Calculated properties

cubic lanthanum gallate (No. 221) by SevenNet-l3i5 (machine-learned potential) -> relative energy E_rel (reference: R-3c structure) 55.34 meV atom⁻¹
tetragonal B2 Ta1 Zr1 (No. 123) by r²SCAN -> heat of formation -0.58 eV per atom
monoclinic Mg4 S1 Se2 Te1 (No. 6) by AM05 -> CBM effective mass 0.22 mₑ
HfZr3S8 (I-42m) by GFN1-xTB (tight binding) (remark: doubtful) -> mh* (harmonic average over directions) 1.105 mₑ
S1 Se1 Zr1, 2D sheet by r2SCAN+rVV10 -> calculated direct gap Eg,dir 0.997 eV
trigonal S1 Se1 Ti1 (No. 156) by PBE+rVV10L (remark: doubtful: it includes the strain energy of another functional's geometry) -> heat of formation -1.25 eV per atom
monoclinic Ge1 Ni3 Pt3 Si2 (No. 6) by WC -> density of states within about 0.2 eV of the Fermi energy 0.244 states/eV per atom
rhombohedral bismuth telluride (No. 166), +1% (0001) biaxial strain by HSE03 -> calculated VBM–CBM gap 0.40 eV; vs measured: unstrained Bi2Te3 (rhombohedral tetradymite, R-3m): band gap = 0.13 eV (earlier experiments)